Simulation summary

1. Pd4Ag3Cu [C2/m], Cd substituting for Pd, 1 in 16: r2SCAN cell parameter a 5.616 Å, lattice constant b 5.616 Å, unit cell dimension c 8.336 Å, ⟨d$_{NN}$⟩ (dopant site, 12-fold coordination) 2.821 Å, ΔV$_{atom}$/V$_{atom}$ 0.911 %
2. hexagonal V$_4$InC$_2$Sb [P$\bar{6}$m2, no. 187]: r2SCAN cell parameter a 3.119 Å, unit cell dimension c 12.79 Å
3. GdInO3 [P63cm], Ge substituting for In, 1 in 6: PBEsol cell parameter a 6.302 Å, unit cell dimension c 12.24 Å, ⟨d$_{NN}$⟩ (dopant site, 5-fold coordination) 1.899 Å, ΔV$_{atom}$/V$_{atom}$ -1.451 %
4. monoclinic PbSnSSe [Cm, no. 8], $\mathrm{Al_{Sn}}$ center (5-fold site), sublattice concentration 1/6: r2SCAN cell parameter a 14.77 Å, lattice constant b 4.124 Å, unit cell dimension c 8.507 Å, ⟨d$_{NN}$⟩ (dopant site, 5-fold coordination) 2.511 Å, ΔV$_{atom}$/V$_{atom}$ -3.131 %
5. trigonal Ca$_2$MgO$_3$ [P$\bar{3}$m1, no. 164]: r2SCAN cell parameter a 3.257 Å, unit cell dimension c 8.000 Å
6. hexagonal MgPtSn [P$\bar{6}$2m, no. 189]: r2SCAN cell parameter a 7.434 Å, unit cell dimension c 3.594 Å
7. RuIr2Si2 [P-3m1]: r2SCAN cell parameter a 3.974 Å, unit cell dimension c 5.113 Å, D$_{calc}$ 12.86 g/cm^3, mean NN distance 2.412 Å, minimum atomic pair distance r$_{min}$ 2.388 Å
8. tetragonal Mg$_2$Ir$_5$B$_2$Ge [P4/mbm, no. 127], $\mathrm{Sn_{Ge}}$ center, sublattice concentration 1/4: r2SCAN cell parameter a 9.454 Å, unit cell dimension c 2.936 Å, ⟨d$_{NN}$⟩ (dopant site, 8-fold coordination) 2.652 Å, ΔV$_{atom}$/V$_{atom}$ 1.540 %
9. ZnAl2O4 spinel [Fd-3m], Co substituting for Zn, 1 in 4: HSE06 cell parameter a 8.084 Å, ⟨d$_{NN}$⟩ (dopant site, 4-fold coordination) 1.956 Å, ΔV$_{atom}$/V$_{atom}$ 0.143 %
10. tetragonal TiFe$_3$Al$_2$ [P4/mmm, no. 123]: PBEsol cell parameter a 2.884 Å, unit cell dimension c 8.544 Å, D$_{calc}$ 6.296 g/cm^3, mean NN distance 2.481 Å, minimum atomic pair distance r$_{min}$ 2.476 Å
11. BaPtGe3 [I4mm]: r2SCAN cell parameter a 4.595 Å, unit cell dimension c 10.26 Å; vs experiment: a = 4.564, c = 10.234 Å (293 K, Guinier powder XRD)
12. Cd6HgTe7 [R3m]: HSE06 cell parameter a 4.642 Å, unit cell dimension c 79.56 Å
13. rhombohedral Bi$_2$AsSe [R$\bar{3}$m, no. 166]: r2SCAN cell parameter a 4.127 Å, unit cell dimension c 22.45 Å
14. tetragonal LaPdGeN [P4/nmm, no. 129]: r2SCAN cell parameter a 3.980 Å, unit cell dimension c 8.869 Å, D$_{calc}$ 7.847 g/cm^3, mean NN distance 2.158 Å, average distance from Pd to its 8 nearest neighbors 2.646 Å
15. tetragonal Nb$_5$CrMn$_4$ [P4/mmm, no. 123]: r2SCAN cell parameter a 3.060 Å, unit cell dimension c 15.33 Å, D$_{calc}$ 8.519 g/cm^3, mean NN distance 2.648 Å, minimum atomic pair distance r$_{min}$ 2.643 Å
16. YGeS [I4/mmm], Bi substituting for Ge, 1 in 10: r2SCAN cell parameter a 3.807 Å, unit cell dimension c 17.68 Å, ⟨d$_{NN}$⟩ (dopant site, 4-fold coordination) 2.878 Å, ΔV$_{atom}$/V$_{atom}$ 1.836 %
17. rhombohedral Sn$_3$PtS$_7$Te [R3m, no. 160]: r2SCAN cell parameter a 7.582 Å, unit cell dimension c 17.68 Å
18. LaBiTe [Pnma]: r2SCAN cell parameter a 8.168 Å, lattice constant b 4.461 Å, unit cell dimension c 10.98 Å
19. hexagonal Sr$_6$PtBi$_2$ [P$\bar{6}$2m, no. 189], $\mathrm{K_{Sr}}$ center (11-fold site), sublattice concentration 1/18: r2SCAN cell parameter a 8.888 Å, unit cell dimension c 4.809 Å, ⟨d$_{NN}$⟩ (dopant site, 11-fold coordination) 3.834 Å, ΔV$_{atom}$/V$_{atom}$ 0.248 %
20. Mg4In5Ga, (001) film, about 14 Å thick (on the ordered crystal's own axes): PBEsol cell parameter a 5.363 Å, lattice constant b 6.347 Å, mean NN distance 2.980 Å, distance between the outermost atomic planes 11.84 Å
21. monoclinic Ga$_6$AlSb$_7$ [Cm, no. 8], $\mathrm{Pb_{Ga}}$ center (site 2 of 6), sublattice concentration 1/18: r2SCAN cell parameter a 7.586 Å, lattice constant b 4.381 Å, unit cell dimension c 25.01 Å, ⟨d$_{NN}$⟩ (dopant site, 4-fold coordination) 2.921 Å, ΔV$_{atom}$/V$_{atom}$ 2.234 %
22. rhombohedral Ba$_8$Sr$_6$Ir [R$\bar{3}$, no. 148], $\mathrm{La_{Ba}}$ center (12-fold site), sublattice concentration 1/16: r2SCAN cell parameter a 11.71 Å, unit cell dimension c 21.68 Å, ⟨d$_{NN}$⟩ (dopant site, 12-fold coordination) 4.370 Å, ΔV$_{atom}$/V$_{atom}$ -2.088 %
23. D019 WIr$_3$ [P6$_3$/mmc, no. 194]: r2SCAN cell parameter a 5.520 Å, unit cell dimension c 4.404 Å, D$_{calc}$ 21.73 g/cm^3, mean NN distance 2.717 Å, minimum atomic pair distance r$_{min}$ 2.717 Å; vs experiment: a = 5.499, c = 4.394 Å (powder, time-of-flight neutron diffraction)
24. orthorhombic SeS [P2$_1$2$_1$2$_1$, no. 19], $\mathrm{N_{S}}$ center (site 2 of 2), sublattice concentration 1/16: r²SCAN+D3(BJ) cell parameter a 6.837 Å, lattice constant b 7.326 Å, unit cell dimension c 8.335 Å, ⟨d$_{NN}$⟩ (dopant site, 2-fold coordination) 1.790 Å, ΔV$_{atom}$/V$_{atom}$ -1.302 %